DFT results

Q: What does GGA-PBEsol give for cubic perovskite CsCdCl$_3$ (external pressure of 1.5 GPa) (remark: without LO-TO splitting)?
A: The highest-frequency Γ mode without LO–TO splitting is 261 cm^-1.

Measurements on SiC (3C (zinc blende), F-43m) find a highest zone-centre phonon of 797.5 cm⁻¹ (292 K, FTIR reflectance).
Q: What does GGA-PBEsol give for SiC (P3m1) (remark: without LO-TO splitting)?
A: The highest-frequency Γ mode without LO–TO splitting is 920 cm^-1.

Task: estimate the PET-OMAD-S (machine-learned potential) result for ZrTaGe2 (R-3m) (remark: without LO-TO splitting).
Answer: highest-frequency Γ mode without LO–TO splitting 252 cm^-1

In experiments on unstrained AlAs (zinc blende, F-43m), the highest zone-centre phonon is 363 cm⁻¹ (Raman).
Q: What does PBE+D3 give for cubic AlAs (uniaxial [001] strain of +1.6%, laterally clamped) (remark: without LO-TO splitting)?
A: The highest-frequency Γ mode without LO–TO splitting is 346 cm^-1.

Task: estimate the GGA-PBEsol result for KTcS$_4$ (I4$_1$/a) (remark: without LO-TO splitting).
Answer: highest-frequency Γ mode without LO–TO splitting 507 cm^-1

Task: estimate the DFT-LDA result for rock-salt TaC (Fm-3m) (at 8 GPa) (remark: without LO-TO splitting).
Answer: highest-frequency Γ mode without LO–TO splitting 592 cm^-1

Q: What does DFT-LDA give for ZrAg2Zn (Fm-3m) (remark: without LO-TO splitting)?
A: The highest-frequency Γ mode without LO–TO splitting is 190 cm^-1.

Experiment gives MgS (Fm-3m) a highest zone-centre phonon of 240 cm⁻¹ (infrared spectroscopy).
Task: estimate the PET-OMAD-S (machine-learned potential) result for rock-salt MgS (Fm-3m) (remark: without LO-TO splitting).
Answer: highest-frequency Γ mode without LO–TO splitting 250 cm^-1

Task: estimate the PET-OMAD-S (machine-learned potential) result for Ti$_2$ZrC$_3$ (I4/mmm) (remark: without LO-TO splitting).
Answer: highest-frequency Γ mode without LO–TO splitting 674 cm^-1

Q: What does GGA-PBEsol give for delafossite CuRhO$_2$ (remark: without LO-TO splitting)?
A: The highest-frequency Γ mode without LO–TO splitting is 691 cm^-1.

Q: What does PET-OMat-S (machine-learned potential) give for TiWCo$_6$ (P-6m2) (remark: without LO-TO splitting)?
A: The highest-frequency Γ mode without LO–TO splitting is 287 cm^-1.

Q: What does PET-OMAD-S (machine-learned potential) give for TiTaWAl$_5$ (P4/mmm) (remark: without LO-TO splitting)?
A: The highest-frequency Γ mode without LO–TO splitting is 333 cm^-1.

Task: estimate the PET-OMAD-S (machine-learned potential) result for LiAg (Pm-3m) (keeping the MgAg lattice) (remark: without LO-TO splitting).
Answer: highest-frequency Γ mode without LO–TO splitting 264 cm^-1

Task: estimate the PET-MAD-S 1.6 (machine-learned potential) result for VNbCN (P3m1) (remark: without LO-TO splitting).
Answer: highest-frequency Γ mode without LO–TO splitting 711 cm^-1

Q: What does GGA-PBEsol give for RuWMo$_2$ (Fm-3m) (remark: without LO-TO splitting)?
A: The highest-frequency Γ mode without LO–TO splitting is 175 cm^-1.

Task: estimate the GGA-PBEsol result for Al3AsSb2 (P3m1) (+3% uniaxial strain along [0001]) (remark: without LO-TO splitting).
Answer: highest-frequency Γ mode without LO–TO splitting 341 cm^-1